Mn4Co5 (I4/mmm) / r2SCAN+rVV10 / magnetization M: 2.51 μB/atom
Pb3Sn2S3Te2 (R3m) / PET-OMAD-S (machine-learned potential) / K0: 47 GPa
LiZrIrSi (F-43m) / r2SCAN meta-GGA / directional harmonic mean hole mass ⟨1/mh*⟩⁻¹: 0.657 m_e / VRH shear modulus G: 79.24 GPa / VRH Young's modulus: 205.4 GPa / second-order elastic constant C11: 242.5 GPa / second-order elastic constant C12: 130.8 GPa
Mg₂Co₂Si (P4/mbm, No. 127), in the Mg₂Co₂Ge lattice / DFT (PBEsol) / D(E) averaged from about 0.2 eV below to about 0.2 eV above EF: 0.762 states/eV per atom / VRH shear modulus G: 55.87 GPa / VRH Young's modulus: 141.1 GPa / second-order elastic constant C11: 176.2 GPa / second-order elastic constant C12: 103.8 GPa / second-order elastic constant C13: 45.26 GPa
YTeF (P6₃/mmc, No. 194), +1.2% strain applied along the [112̄0] axis / DFT (PBEsol) / average volume per atom: 23.9 A^3/atom
Nb₃Se₄ (P6₃/m, No. 176) / r2SCAN meta-GGA / a-axis length: 10.12 Å / lattice constant c: 3.477 Å / D_calc: 6.404 g/cm^3 / average nearest-neighbor distance ⟨dNN⟩: 2.608 Å [experiment: a = 10.007, c = 3.467 Å (diffraction)]
Tl₂SnCl₆ (Fm3̄m, No. 225), (001) plane strained biaxially by +0.75% / DFT (PBEsol) / D_calc: 5.084 g/cm^3 / average nearest-neighbor distance ⟨dNN⟩: 2.673 Å / shortest Cl–neighbor distance in the first coordination shell: 2.435 Å / distance from Cl to its farthest first-shell neighbor: 2.443 Å / relative change in the (001) interplanar spacing: -0.789 %
LaRuIrAsP (C2221) / PET-MAD-S 1.6 (machine-learned potential) / formation energy per atom: -1.00 eV atom⁻¹
FeCoSi (P6₃/mmc, No. 194) / DFT (PBEsol) / D_calc: 7.430 g/cm^3 / average nearest-neighbor distance ⟨dNN⟩: 2.309 Å / a-axis length: 3.904 Å / lattice constant c: 4.838 Å / avg. NN distance at the Si site (11 neighbors): 2.450 Å
Sr₂Bi₂O₂Se₃ (C2/m, No. 12), (001) plane strained biaxially by +1.5% / MACE-MPA-0 (machine-learned potential) / average volume per atom: 26.0 A^3/atom [experiment: unstrained Sr2Bi2O2Se3 (P21/c): volume 24.33 Å³/atom (295 K, diffraction)]
GaBN₂ (P3m1, No. 156), (0001)-plane biaxial strain: +2%, cell clamped out of plane / DFT (PBEsol) / average nearest-neighbor distance ⟨dNN⟩: 1.667 Å / shortest N–neighbor distance in the first coordination shell: 1.510 Å / distance from N to its farthest first-shell neighbor: 1.937 Å
Cd₂Zn₄S₅Se (P3m1, No. 156) / PET-OMat-S (machine-learned potential) (remark: without LO-TO splitting) / top zone-centre optical mode: 318 cm^-1
Na8AgAuBr6 (Immm) / r2SCAN meta-GGA / calculated electronic band gap: 1.77 eV
Pb2SnTiO6 (P4/mmm) / rSCAN / calculated lowest direct band-gap energy E_dir: 2.150 eV
5H-BaVO₃ / DFT (PBEsol) / formation energy per atom: -2.80 eV atom⁻¹
C14H12CoN2O10 (P-1), at 4 GPa / r2SCAN+rVV10 / average volume per atom: 8.0 A^3/atom [experiment: C14H12CoN2O10 (P-1) at ambient pressure: volume 9.77 Å³/atom (293 K, diffraction)]